Simulation summary

With DFT-r2SCAN, we obtain for TlPbI2Br (Pmmm) (at 0.5 GPa) an average volume per atom of 41.9 A^3/atom.
With DFT-PBEsol, we obtain for HgTl$_{4}$P$_{4}$Te (#160) an average volume per atom of 28.5 A^3/atom.
With rev-vdW-DF2, we obtain for Bi$_{3}$AsS$_{3}$Te$_{3}$ (#6) an average volume per atom of 28.8 A^3/atom.
With DFT-HSE06, we obtain for AuPd$_{3}$ (#65) (P = 6 GPa) (remark: doubtful: it relaxed to a cell whose proportions differ from the given one's by over 8%) an average volume per atom of 15.1 A^3/atom.
Calculations on TiSe (P63/mmc) with DFT (LDA) yield an average volume per atom of 16.1 A^3/atom. Experimentally, it has a volume of 17.06 Å³/atom (diffraction).
Calculations on HfCoSi (#62) with PET-OMat-S (machine-learned potential) yield an average volume per atom of 14.5 A^3/atom.
With PET-OMat-S (machine-learned potential), we obtain for Ba$_{6}$NiZn (#163) an average volume per atom of 51.6 A^3/atom.
Calculations on β-CuCNS (#160) (-2% equibiaxial strain in (10-10)) with PET-OMat-S (machine-learned potential) yield an average volume per atom of 17.2 A^3/atom. Experiment gives unstrained CuCNS (Pbca) a volume of 16.53 Å³/atom (diffraction).
Calculations on ordered MnAl$_{0.5}$In$_{0.5}$ (#123) with DFT (LDA) yield an average volume per atom of 14.0 A^3/atom.
With PET-OMAD-S (machine-learned potential), we obtain for Au2CuSn4 (R-3m) an average volume per atom of 22.2 A^3/atom.
Calculations on Nb$_{5}$CN$_{4}$ (#166) (P = 3 GPa) with DFT-r2SCAN yield an average volume per atom of 10.8 A^3/atom.
Calculations on Ca$_{4}$Ga$_{3}$Ge (#25) with DFT-PBEsol yield an average volume per atom of 25.2 A^3/atom.
Calculations on LaScAl2O6 (P-3m1) (+1.5% uniaxial strain along [11-20]) with DFT-PBEsol yield an average volume per atom of 11.8 A^3/atom.
With DFT-PBEsol, we obtain for SrCoCuGa$_{2}$ (#123) an average volume per atom of 19.0 A^3/atom.
Calculations on ordered Ge$_{1.5}$Si$_{1.5}$N$_{4}$ (#146) (+1.5% uniaxial strain parallel to [0001]) with DFT-PBEsol yield an average volume per atom of 10.6 A^3/atom.
Calculations on MnFe4Co3 (Pmm2) with MEAM (force field) yield an average volume per atom of 11.6 A^3/atom.